monoclinic Sn<sub>2</sub>GeSi<sub>3</sub>N<sub>8</sub> [No. 6]
functional: SevenNet-l3i5 (machine-learned potential)
shear modulus (Hill average): 57.63 GPa
Young's modulus (Hill average): 154.8 GPa
Poisson's ratio (Hill average): 0.343
Vickers hardness (empirical estimate): 8.702 GPa
longitudinal speed of sound in a polycrystal: 7.235 km/s
transverse speed of sound in a polycrystal: 3.536 km/s

Al7As3Sb4 [Cm]
functional: DFT-LDA
remark: doubtful: it includes the strain energy of another functional's geometry
formation energy: -0.28 eV per atom

ordered W<sub>0.5</sub>Mo<sub>0.5</sub>O<sub>3</sub>, 2D form, -1% in-plane biaxial strain
functional: GLLB-SC
computed smallest direct gap: 3.427 eV

trigonal AlInY<sub>2</sub>N<sub>4</sub> [No. 156]
functional: SCAN
remark: doubtful: it includes the strain energy of another functional's geometry
formation energy: -1.15 eV per atom

ordered W<sub>0.5</sub>Mo<sub>0.5</sub>Se<sub>2</sub>, 2D form, in-plane uniaxial ε = -0.75%, ⊥ shortest lattice translation
functional: HSE06@PBE
computed smallest direct gap: 2.088 eV

VSe2 [P-3m1], +2.25% biaxial strain in the (0001) plane
functional: WC
net magnetic moment: 0.00 μB per atom

tetragonal HgCu<sub>2</sub>I<sub>4</sub>, +2.4% biaxial strain parallel to (100)
functional: r2SCAN meta-GGA
volume: 34.0 Å³ per atom
lab value: unstrained HgCu2I4 (I-42m): volume = 32.45 Å³/atom (diffraction)

monoclinic Zn<sub>2</sub>GeSiN<sub>4</sub> [No. 7], +2.25% biaxial strain parallel to (001)
functional: SevenNet-0 (machine-learned potential)
energy relative to the unstrained cell: 11.07 meV/atom
mean in-plane stress, positive in tension: 6.987 GPa

trigonal ZrHf<sub>2</sub>Se<sub>3</sub>Te<sub>3</sub> [No. 156], +1% biaxial strain parallel to (0001)
functional: DFT (PBEsol)
density of states within about 0.2 eV of the Fermi level: 0.221 states/eV per atom

trigonal Al<sub>5</sub>CuNiPt<sub>2</sub> [No. 156], +1.5% strain applied along the [0001] axis
functional: DFT (PBE)
density of states within about 0.2 eV of the Fermi level: 0.469 states/eV per atom

tetragonal CoNiC2 [P4/mmm], in the unit cell of CoNiB2
functional: DFT (PBEsol)
net magnetic moment: 0.22 μB per atom

tetragonal TiZrPb<sub>2</sub>O<sub>6</sub> [No. 107]
functional: DFT (PBE)
energy relative to the Pmm2 order: 3.760 meV/atom

NbNaCl<sub>6</sub>, 2D form, +3% in-plane biaxial strain
functional: r²SCAN+D3(BJ)-ATM
electron affinity: 5.42 eV

tetragonal WTaCN [No. 123]
functional: PET-OMat-S (machine-learned potential)
volume: 10.7 Å³ per atom

half-Heusler PtMnSb
functional: DFT-LDA
density of states within about 0.2 eV of the Fermi level: 0.252 states/eV per atom
mean Fermi velocity: 8.031 10⁵ m/s
spin polarisation near the Fermi level: 94.57 %
largest spin moment on one atom: 3.772 μB
lab value: ordered moment = 4.02 μB (half-Heusler, for Mn, spin moment only, XMCD sum rules)

spinel Sn<sub>3</sub>N<sub>4</sub>
functional: vdW-DF2
remark: doubtful: it includes the strain energy of another functional's geometry
formation energy: 0.39 eV per atom

monoclinic ZnMgSiO<sub>4</sub> [No. 12], -1% strain applied along the [010] axis
functional: r2SCAN meta-GGA
longest distance from O to its first shell of neighbours: 1.660 Å
mean transverse strain: 0.371 %

cubic InF<sub>3</sub> [No. 221]
functional: DFT (PBE)
lowest optical phonon at the zone centre (negative if imaginary): 103.1 cm⁻¹

triclinic GaAgSSe [No. 1], P1 chemical order, 67% hetero-pairs
functional: DFT (PBE)
density: 4.994 g/cm³
mean distance to the nearest neighbour: 2.420 Å

trigonal SnSi<sub>5</sub>Ge<sub>6</sub> [No. 156], -1.5% biaxial strain parallel to (0001)
functional: r2SCAN meta-GGA
energy relative to the unstrained cell: 5.748 meV/atom
mean in-plane stress, positive in tension: -2.895 GPa

Cu6Sn5 [C2/c], +2% biaxial strain in the (001) plane
functional: PET-MAD-S 1.6 (machine-learned potential)
volume: 18.0 Å³ per atom
lab value: unstrained Cu6Sn5 (C2/c): volume = 17.78 Å³/atom (diffraction)

trigonal ReW<sub>3</sub>S<sub>4</sub>Se<sub>4</sub> [No. 156]
functional: r2SCAN meta-GGA
remark: doubtful: it includes the strain energy of another functional's geometry
formation energy: -0.59 eV per atom

monoclinic InSc<sub>5</sub>N<sub>6</sub> [No. 12]
functional: PET-OMAD-S (machine-learned potential)
lowest optical phonon at the zone centre (negative if imaginary): 126.2 cm⁻¹

K2InGaSe4 [I-42m]
functional: DFT-LDA
hole mass (harmonic mean over directions): 0.729 m_e